Calculated properties

Q: What does DFT-r2SCAN give for Zr5Ta [P-62m]?
A: The density of states within about 0.2 eV of the Fermi level is 1.227 states/eV per atom.

Q: What does DFT-r2SCAN give for AgCu2I4 [No. 111] (biaxial ε∥ = -1%, (110) plane)?
A: The computed band gap is 0.00 eV.

Task: estimate the DFT-PBEsol result for EuAg [No. 62].
Answer: lattice constant a 7.685 Å, lattice constant b 4.678 Å, lattice constant c 6.023 Å, density 7.971 g/cm³ and mean distance to the nearest neighbour 3.019 Å
Experimentally, EuAg (Pnma) has a = 8.037, b = 4.764, c = 6.258 Å (diffraction, on the paper's own axes).

Q: What does MACE-MPA-0 (machine-learned potential) give for MgLaPtIn3 [No. 51] (biaxial ε∥ = -3%, (001) plane)?
A: The volume is 23.1 Å³/atom.

Task: estimate the DFT-PBEsol result for SrSb2 [No. 11].
Answer: energy of formation -0.70 eV/atom

Q: What does DFT-HSE06 give for MgPb4S5 [No. 166]?
A: The volume is 24.7 Å³/atom.

Task: estimate the DFT-PBEsol result for Rb2CaCl2Br2 [No. 139].
Answer: lowest optical phonon at the zone centre (negative if imaginary) 33.81 cm⁻¹

Q: What does DD-PBE0 give for Sb2Si3S9 [P63/m] (+1% biaxial strain in the (0001) plane)?
A: The computed band gap is 2.89 eV.

Q: What does DFT-HSE06 give for MgLuCu2 [No. 38]?
A: The energy of formation is -0.16 eV/atom.

Task: estimate the DFT (LDA) result for FeNi9Pd2 [No. 123].
Answer: net moment 0.77 μB/atom

Q: What does r2SCAN-L give for La3IrNi2Pb3 [P-62m] (-2.25% biaxial strain in the (0001) plane, other dimensions held)?
A: The density of states within about 0.2 eV of the Fermi level is 0.467 states/eV per atom.

Task: estimate the GLLB-SC result for Cu6SnMoS8 [No. 216].
Answer: mean electron mass 2.03 m_e